Computed values

Within PBEsol, Ca₂TeSeO₆ (space group Pm) is found to have an effective mass of electrons of 1.67 mₑ.
Within r2SCAN, NiPt (space group R3̄m) is found to have an electronic DOS in a window of about ±0.2 eV centered on the Fermi energy of 0.655 states/eV per atom, a Fermi-surface average of v_F of 5.293 10⁵ m/s, an electron spin polarization in an energy window around E_F of -44.60 % and a largest single-site spin moment (m_max) of 0.989 Bohr magnetons. In experiments on Ni0.5Pt0.5 (alloy, Fm-3m), the ordered moment is 0.28 μB (for Ni, magnetic diffuse neutron scattering).
ordered Mg₀.₅Zn₀.₅O (space group P4̄m2) (ε_biax = -1.2% in the (100) plane) was studied in PET-MAD-S 1.6+D3(BJ) (machine-learned potential) (remark: without LO-TO splitting), where its top zone-centre optical mode equals 570 cm⁻¹.
Within RPBE, Hf₄Zr₂C₃N₃ (space group Cm) (ε_biax = +1.2% in the (010) plane) is found to have an electronic DOS in a window of about ±0.4 eV centered on the Fermi energy of 0.233 states/eV per atom.